At the PBE+D3(BJ) level, an isolated sheet of S2Se2SnZr (P2/m) (2 layers) shows an E_vac − E_F of 6.11 eV.
According to GGA-PBE, the (10-10) face of Ni2Pd (P-3m1) (6.9 Å film) has an E_vac − E_F of 4.83 eV.
According to PET-OMat-S (machine-learned potential), a neutral C vacancy (site 1 of 3) in Ti5AlSiC3 (R3m) (40-atom cell, from the pure elements) has a formation energy of 2.51 eV.
In experiments on bulk FK (Fm-3m), the band gap is 11.0 eV. According to HSE, the (001) face of B1 FK (5.3 Å film) has a theoretical lowest direct bandgap of 6.617 eV.
At the r²SCAN level, the (11-20) face of B2NP (R3m) (10.1 Å film) shows a mean nearest-neighbour distance of 1.641 Å, a geometric slab thickness excluding atomic radii of 9.530 Å and a minimum atomic pair distance r_min of 1.481 Å.
At the DFT-LDA level, N substituting for C in rock-salt TiC (Fm-3m) (1 in 16) shows a DOS within ~0.4 eV of E_F of 0.176 states/eV per atom.
According to GGA-PBE, the (100) face of Pb3SSeTe (I4mm) (8.7 Å film) has an ionization energy of 4.57 eV.
In experiments on ISSb (Pnma), the optical gap is 1.95 eV (paraelectric, 300 K, optical absorption edge). At the GW (G₀W₀@PBEsol) level, ISSb (Pnma) shows a theoretical energy band gap of 2.17 eV.
At the r²SCAN level, the (100) face of Mo3Nb2 (C2/m) (6.5 Å film) shows an E_vac − E_F of 4.00 eV.
According to GGA-PBEsol, Al5As4InPSb (Cm) has a mean nearest-neighbour (NN) distance of indium for a coordination number of 4 of 2.628 Å and a mean nearest-neighbour (NN) distance of aluminum for a coordination number of 4 of 2.482 Å.
At the PET-OMat-S (machine-learned potential) level, NbO4Ti (Pc) shows a polycrystalline shear modulus in the Voigt-Reuss-Hill approximation of 88.10 GPa, an E_Hill of 230.1 GPa, a highest Γ-point phonon frequency of the simulation cell of 631.2 cm-1, a Poisson's ratio (Voigt–Reuss–Hill average) of 0.306, a longitudinal sound velocity v_l (polycrystalline) of 8.018 km/s and an isotropic aggregate V_S of 4.241 km/s.
According to GGA-PBE, the (110) face of CoGa2Ru (P4/mmm) (6.2 Å film) (remark: doubtful: it includes the strain energy of another functional's geometry) has a surface energy σ of 1.46 J m-2.
In experiments on Ag0.5Au0.5 (alloy, Fm-3m), the formation enthalpy is -0.95 kcal/mol (solid solution). At the SevenNet-0 (machine-learned potential) level, AgAu (P-6m2) shows a formation energy from the elements of -0.04 eV/atom.
At the HSE level, an isolated sheet of CdI2 shows an electron affinity χ of 3.63 eV.
According to PW91, the (11-20) face of AlInPSb (R3m) (4.3 Å film) (remark: doubtful: it includes the strain energy of another functional's geometry) has a surface energy σ of 0.47 J m-2.
At the GGA-PBE level, Sn on the Ga site (Sn_Ga) (site 1 of 4) in ordered Ga0.8Al0.2As (R3m) (1 in 12) shows a theoretical gap between the highest occupied and lowest unoccupied levels of 0.000 eV.
When InS (Pnnm) is measured, the formation enthalpy is -138.1 kJ/mol (298.15 K). At the PBE+D3(BJ) level, InS (P-6m2) shows a formation energy from the elements of -0.61 eV/atom.
According to LAK, In substituting for Al in B2 NiAl (Pm-3m) (1 in 16) (remark: doubtful: the cell isn't fully relaxed) has a DOS within ~0.4 eV of E_F of 0.442 states/eV per atom.
According to PBE+D3, a sheet of Sb4Te5Se (remark: doubtful) has an ionization energy of 5.00 eV.
At the PET-OMat-S (machine-learned potential) level, Ga on the Ge site (Ga_Ge) in a sheet of GeSb2Te4 (1 in 4) shows a substitution energy of -0.33 eV.
According to DFT-LDA, a neutral S vacancy defect (Vac_S) (site 1 of 5) in ordered MoS1.25Se0.75 (P3m1) (36-atom cell, from the pure elements) (remark: doubtful: it includes the strain energy of another functional's geometry) has a formation energy of 3.49 eV.
According to rev-vdW-DF2, a neutral Ge vacancy defect (Vac_Ge) in GeSb2Se4 (R3m) (28-atom cell, from the pure elements) has a formation energy of 1.44 eV.
According to DFT-LDA, ordered Al0.25Ga0.75As (Cm) has a volume per atom of 22.3 Å3/atom.
In experiments on F4KLu (phase not stated), the density is 5.2 g/cm³. According to GGA-PBEsol, F4KLu (R-3m) has a unit cell dimension a of 3.913 Å, a c-axis length of 20.68 Å, a ρ_calc of 5.269 g/cm^3, a mean nearest-neighbour distance of 2.261 Å and a minimum atomic pair distance r_min of 2.112 Å.
According to GGA-PBEsol, a neutral S vacancy defect (Vac_S) (site 2 of 4) in AgAs4Cu3S4 (Pm) (24-atom cell) has an average outward breathing displacement of the defect's nearest neighbours of 0.016 Å and a maximum host-atom displacement of 1.023 Å.
In experiments on unstrained Se2W (P63/mmc), a = 3.277, c = 12.947 Å (X-ray diffraction). According to PBE+D3(BJ), Se2W (P63/mmc) (under -3% of biaxial strain in the (0001) plane) has a unit cell dimension a of 3.182 Å and a c-axis length of 12.94 Å.
At the GGA-PBEsol level, a neutral Al vacancy (Vac_Al) in hexagonal close-packed Al (36-atom cell) shows an average outward breathing displacement of the defect's nearest neighbours of -0.035 Å and a maximum host-atom displacement of 0.042 Å.
Experimentally, S2W (R3m) has an optical gap of 1.95 eV (film, 1 layer, 295 K, micro-photoluminescence peak). At the r2SCAN+D3(BJ)-ATM level, an isolated sheet of 3R-S2W (5 layers) shows a theoretical energy band gap of 1.20 eV.
According to GGA-PBE, the (001) face of C54-Si2Ti (10.7 Å film) has a surface energy σ of 1.90 J m-2.
According to DFT-LDA, a neutral Zn-on-Mg antisite in MgZnO2 (R-3m) (28-atom cell, from the pure elements) (remark: doubtful: it includes the strain energy of another functional's geometry) has a formation energy of 2.90 eV.
According to GGA-PBEsol, ordered Ga0.5Al0.5P (Cm) has a mean nearest-neighbour (NN) distance of phosphorus for a coordination number of 4 of 2.362 Å.
At the GGA-PBE level, the (010) face of As2STe2 (C2/m) (3.9 Å film) shows a surface energy σ of 0.10 J m-2.